DFT results

According to r²SCAN+U, Fe₂B₂O₅ (iron pyroborate) (#2) has a mean atomic volume of 10.1 Å³/atom.
According to DFT-r2SCAN, RhZr₄N₃ (#194) has a mean atomic volume of 13.7 Å³/atom.
At the DFT-r2SCAN level, Cr47C48Te (P-62m) (no spin) shows a mean atomic volume of 8.3 Å³/atom.
At the DFT-r2SCAN level, Hf₂Zr₂N₃ (#166) shows a mean atomic volume of 13.5 Å³/atom.
At the DFT-r2SCAN level, FeGa8Sn7F40 (C2) shows a mean atomic volume of 14.2 Å³/atom.
At the DFT-r2SCAN level, Y₃Mg₂Pd₃ (#63) shows a mean atomic volume of 22.2 Å³/atom.
According to DFT-r2SCAN, NaBiCl₄ (sodium tetrachlorobismuthate) (#13) has a mean atomic volume of 28.5 Å³/atom.
At the r²SCAN+rVV10 level, CrNb₃Se₁₀ (#8) shows a mean atomic volume of 22.4 Å³/atom.
At the r²SCAN+rVV10 level, PdGaSn (#216) shows a mean atomic volume of 19.7 Å³/atom.
At the r²SCAN+rVV10 level, Ca2Pt2In (C2/c) shows a mean atomic volume of 22.3 Å³/atom.
According to r²SCAN+rVV10, LiGe (#88) has a mean atomic volume of 16.9 Å³/atom. As measured, it has a volume of 17.23 Å³/atom (293 K, diffraction).
According to DFT-r2SCAN, Hf₇N₈ (#225) has a mean atomic volume of 12.2 Å³/atom.
According to DFT-r2SCAN, Ti₈BC₃ (#166) (spin-unpolarized) has a mean atomic volume of 13.4 Å³/atom.
According to DFT-r2SCAN, CoSbS (cobalt antimony sulfide) (#198) has a mean atomic volume of 16.5 Å³/atom. Experiment gives CoSbS (Pmn21) a volume of 17.15 Å³/atom (diffraction).
According to OFR2, Sr3Mg4Si4 (Immm) has a mean atomic volume of 23.3 Å³/atom.
According to r²SCANh, Ag₄SnSe₅ (#1) has a mean atomic volume of 27.3 Å³/atom.
According to DFT-r2SCAN, Pr₂₄Mg₇Ti (#123) has a mean atomic volume of 32.4 Å³/atom.
According to r²SCAN0, Sr₇PdSn₈F₄₈ (#225) has a mean atomic volume of 20.2 Å³/atom.
According to DFT-r2SCAN, Ca2MnPd7P3 (I-4m2) has a mean atomic volume of 16.8 Å³/atom.
At the r²SCAN+rVV10 level, Mg₂HgSe₃ (#36) shows a mean atomic volume of 26.9 Å³/atom.
According to DFT-r2SCAN, TmFe₄B (#191) has a mean atomic volume of 12.8 Å³/atom.
At the DFT-HSE06 level, NiSn(BO₃)₂ (#148) shows a mean atomic volume of 9.5 Å³/atom.
According to DFT-r2SCAN, Ca₂CrNbO₆ (#14) has a mean atomic volume of 11.4 Å³/atom.
At the r²SCAN+U+rVV10 level, MoBrCl₃ (#2) shows a mean atomic volume of 25.8 Å³/atom.